Simulation summary

Within GGA-PBE, a sheet of TaRhS4 is found to have a calculated band gap of 0.47 eV. SnGeSi (C2/m) was studied in GGA-PBEsol, where its cell length a equals 13.72 angstrom, its b-axis length equals 4.135 angstrom, its cell length c equals 5.899 angstrom, its crystallographic density Dx equals 4.804 g/cm³, its mean distance to the closest neighbouring atom equals 2.470 angstrom and its cell angle beta (conventional cell) equals 115.0 degrees. Within GGA-PBE, 1T-platinum diselenide (P3̄m1, trigonal) is found to have an electronic density of states near the Fermi level (within about 0.2 eV) of 0.245 states/eV per atom and a mean carrier speed at the Fermi energy of 4.763 10⁵ m/s. B2 potassium chloride was studied in GGA-PBE, where its cell volume per atom equals 28.2 Å³/atom. Experimentally, KCl (Fm-3m) has a volume of 31.15 Å³/atom (diffraction). Within SevenNet-l3i5 (machine-learned potential), Sc₃In₂N₅ (I4/mmm, tetragonal) is found to have a min. optical phonon freq. at Γ (imag. as negative) of 104.0 cm^-1. Ca replacing Na (4-fold site) in sodium chromate (Cmcm, orthorhombic) (1 out of 12) was studied in r²SCAN, where its cell length a equals 5.850 angstrom, its b-axis length equals 9.148 angstrom, its cell length c equals 7.083 angstrom and its mean distance between the dopant and its 4 nearest neighbours equals 2.332 angstrom. A (110) slab of In₄AlN₅ (C2/m, monoclinic) (12.1-Å-thick slab) was studied in GGA-PBEsol, where its calculated band gap equals 0.00 eV. TiRuGe (P4/nmm, tetragonal) was studied in PET-MAD-S 1.6 (machine-learned potential), where its Voigt–Reuss–Hill shear modulus equals 75.55 GPa, its polycrystalline Young's modulus (Hill) equals 194.2 GPa, its elastic constant C11 equals 229.8 GPa, its elastic constant C12 equals 98.45 GPa, its elastic constant C13 equals 103.8 GPa and its elastic constant C33 equals 292.8 GPa. The (10-11) surface of SrAg4As2 (R-3m) (3.9 Å film) was studied in PET-MAD-S 1.6 (machine-learned potential), where its γ_surf equals 0.84 J m-2. Within GGA-PBE, SiSn (Amm2, orthorhombic) is found to have a cell volume per atom of 27.9 Å³/atom. C replacing N (site 4 of 8) in In₃Ga₄AlN₈ (Pm, monoclinic) (6.25% C doping) was studied in GGA-PBE, where its cell length a equals 5.797 angstrom, its b-axis length equals 3.330 angstrom, its cell length c equals 10.93 angstrom, its mean distance between the dopant and its 4 nearest neighbours equals 2.068 angstrom and its ΔV_atom/V_atom equals 0.715 %. Within optB88-vdW, a neutral missing P atom (site 3 of 3) in a sheet of silicon phosphide (36 atoms per supercell) (remark: doubtful: the k-mesh, or the interpolation on it, may be too coarse) is found to have a workfunction of 5.21 eV. Within PBE+D4, a two-dimensional crystal of CuAlAsI (R3m, rhombohedral) (4-layer) (remark: doubtful) is found to have a workfunction of 4.23 eV. Within WC, a (112̄0) slab of Ga₃AlAs₄ (P3m1, trigonal) (8.0-Å-thick slab) is found to have a CBM depth below vacuum of 3.79 eV. AlB2-type chromium diboride was studied in RPBE, where its total magnetic moment per atom equals 0.34 μB per atom. Within DFT-LDA, As substituting for Se in Sn2S3Se (P3m1) (1 in 4) is found to have a ΔE_sub of 1.49 eV.